r2SCAN+rVV10 gives Au1 Cs1 Sn15 Te15 [P1] an energy of formation of -0.29 eV per atom.
r2SCAN+U+rVV10 predicts that Cr1 O6 W1 [P1̄] has an energy of formation of -1.72 eV per atom.
Experimentally, ScPd (Pm-3m) has a formation enthalpy of -178.6 kJ/mol (powder, direct synthesis calorimetry). r2SCAN gives ScPd [Pm-3m] an energy of formation of -0.91 eV per atom.
r2SCAN predicts that Ge1 N6 Si1 Ti3 [P2₁/m] has an energy of formation of -1.33 eV per atom.